Simulation summary

Crystal	Symmetry	System	Method	Remark	Result	measured
Cd$_{4}$SeTe$_{3}$	Pmm2, No. 25	-	PET-MAD-S 1.6+D3(BJ) (machine-learned potential)	-	mean lattice thermal conductivity at 300 K 3.769 W/(m K); mean lattice thermal conductivity at 300 K with a single isotope of each element 3.809 W/(m K)	-
GaIn$_{2}$N$_{3}$	Cmc2$_{1}$, No. 36	-	PET-MAD-S 1.6 (machine-learned potential)	-	mean lattice thermal conductivity at 300 K 51.50 W/(m K); mean lattice thermal conductivity at 300 K with a single isotope of each element 52.78 W/(m K)	-
As$_{4}$In$_{2}$SnZn	I-42m, No. 121	-	PET-OMat-S (machine-learned potential)	-	mean lattice thermal conductivity at 300 K 12.39 W/(m K); lattice thermal conductivity across the c axis at 300 K 12.23 W/(m K); lattice thermal conductivity along the c axis at 300 K 12.70 W/(m K); mean lattice thermal conductivity at 300 K with a single isotope of each element 12.51 W/(m K)	-
beta-cristobalite silica	I-42d, No. 122	-	PET-OMAD-S (machine-learned potential)	-	mean lattice thermal conductivity at 300 K 8.376 W/(m K); lattice thermal conductivity across the c axis at 300 K 8.606 W/(m K); lattice thermal conductivity along the c axis at 300 K 7.916 W/(m K); mean lattice thermal conductivity at 300 K with a single isotope of each element 8.388 W/(m K)	SiO2 (P3221): thermal conductivity 6.21 W/(m K) (in the basal plane, 300 K, TPRC recommended value from measurements); SiO2 (amorphous, fused quartz): thermal conductivity 1.38 W/(m K) (300 K); SiO2 (hexagonal): thermal conductivity 13 W/(m K) (along c, 298 K)
GeSi$_{3}$	P3m1, No. 156	at 8 GPa	r2SCAN	doubtful: two programs disagree under PBEsol	mean lattice thermal conductivity at 300 K 82.58 W/(m K); lattice thermal conductivity across the c axis at 300 K 93.90 W/(m K); lattice thermal conductivity along the c axis at 300 K 59.94 W/(m K); mean lattice thermal conductivity at 300 K with a single isotope of each element 94.06 W/(m K)	Si0.75Ge0.25 (alloy, amorphous): thermal conductivity 0.76 W/(m K) (298 K, cross-plane, sputtered film), thermal conductivity 0.76 W/(m K) (film, differential 3-omega)
zinc telluride	-	+1.5% biaxial strain in the (111) plane	PET-OMAD-S (machine-learned potential)	-	mean lattice thermal conductivity at 300 K 17.80 W/(m K); lattice thermal conductivity across the c axis at 300 K 16.91 W/(m K); lattice thermal conductivity along the c axis at 300 K 19.57 W/(m K); mean lattice thermal conductivity at 300 K with a single isotope of each element 18.40 W/(m K)	unstrained ZnTe (F-43m): thermal conductivity 0.18 W/(cm K) (300 K, lattice part); unstrained ZnTe (cubic, F-43m): thermal conductivity 0.18 W/(cm K), or 18 W/(m K) (300 K)
wurtzite GaP	P63mc	-	PET-MAD-S 1.6 (machine-learned potential)	-	mean lattice thermal conductivity at 300 K 98.83 W/(m K); lattice thermal conductivity across the c axis at 300 K 100.5 W/(m K); lattice thermal conductivity along the c axis at 300 K 95.47 W/(m K); mean lattice thermal conductivity at 300 K with a single isotope of each element 107.2 W/(m K)	GaP (F-43m): thermal conductivity 100 W/(m K) (300 K); GaP (cubic, F-43m): thermal conductivity 75.2 W/(m K) (298 K); GaP (zincblende, F-43m): thermal conductivity 77 W/(m K) (298 K)
As$_{3}$Ga$_{4}$Sb	P-43m, No. 215	-	PET-MAD-S 1.6 (machine-learned potential)	-	mean lattice thermal conductivity at 300 K 25.80 W/(m K); mean lattice thermal conductivity at 300 K with a single isotope of each element 26.30 W/(m K)	-
half-Heusler LuNiSb	F-43m, No. 216	at 4 GPa	PET-OMAD-S (machine-learned potential)	-	mean lattice thermal conductivity at 300 K 10.25 W/(m K); mean lattice thermal conductivity at 300 K with a single isotope of each element 10.32 W/(m K)	LuNiSb (F-43m) at ambient pressure: thermal conductivity 5.9 W/(m K) (polycrystal, 300 K, less the electrons' part, laser flash)
Al$_{2}$Ga$_{3}$N$_{5}$	R3m, No. 160	-	PET-OMat-S (machine-learned potential)	-	mean lattice thermal conductivity at 300 K 108.8 W/(m K); lattice thermal conductivity across the c axis at 300 K 129.0 W/(m K); mean lattice thermal conductivity at 300 K with a single isotope of each element 118.0 W/(m K)	Al0.4Ga0.6N (alloy, P63mc): thermal conductivity 25 W/(m K) (300 K, 0.7 um thick HVPE film on sapphire, 3-omega)
monoclinic gallium oxide	-	at 15 GPa	PET-OMat-S (machine-learned potential)	-	mean lattice thermal conductivity at 300 K 20.06 W/(m K); mean lattice thermal conductivity at 300 K with a single isotope of each element 20.34 W/(m K)	Ga2O3 (β, C2/m) at ambient pressure: thermal conductivity 21 W/(m K)
AlBN$_{2}$	P3m1, No. 156	-0.5% biaxial strain in the (0001) plane	PET-MAD-S 1.6 (machine-learned potential)	-	mean lattice thermal conductivity at 300 K 31.91 W/(m K); lattice thermal conductivity across the c axis at 300 K 27.02 W/(m K); lattice thermal conductivity along the c axis at 300 K 41.69 W/(m K); mean lattice thermal conductivity at 300 K with a single isotope of each element 32.23 W/(m K)	-
AlBP$_{2}$	P-4m2, No. 115	-	PET-OMAD-S (machine-learned potential)	-	mean lattice thermal conductivity at 300 K 94.73 W/(m K); lattice thermal conductivity across the c axis at 300 K 102.6 W/(m K); lattice thermal conductivity along the c axis at 300 K 79.07 W/(m K); mean lattice thermal conductivity at 300 K with a single isotope of each element 96.12 W/(m K)	-
Mg$_{2}$N$_{2}$Zn	I4/mmm, No. 139	-1% uniaxial strain along [100]	PET-OMAD-S (machine-learned potential)	-	mean lattice thermal conductivity at 300 K 13.96 W/(m K); lattice thermal conductivity across the c axis at 300 K 13.82 W/(m K); lattice thermal conductivity along the c axis at 300 K 14.23 W/(m K); mean lattice thermal conductivity at 300 K with a single isotope of each element 14.80 W/(m K)	-
PbSi$_{7}$	P3m1, No. 156	-	r2SCAN	doubtful: two programs disagree under PBEsol; metallic, and in good metals electrons carry most of the heat; the lattice part leaves out scattering by electrons, so may be too high	mean lattice thermal conductivity at 300 K 29.10 W/(m K); lattice thermal conductivity across the c axis at 300 K 39.19 W/(m K); mean lattice thermal conductivity at 300 K with a single isotope of each element 30.58 W/(m K)	-
diamond (carbon)	-	-2.4% uniaxial strain along [111]	PET-OMat-S (machine-learned potential)	-	mean lattice thermal conductivity at 300 K 2435 W/(m K); lattice thermal conductivity across the c axis at 300 K 2388 W/(m K); lattice thermal conductivity along the c axis at 300 K 2531 W/(m K); mean lattice thermal conductivity at 300 K with a single isotope of each element 3405 W/(m K)	unstrained C (Fd-3m): thermal conductivity 2200 W/(m K) (300 K); unstrained C (diamond, Fd-3m): thermal conductivity 2000 W/(m K) (type I), thermal conductivity 2000 W/(m K)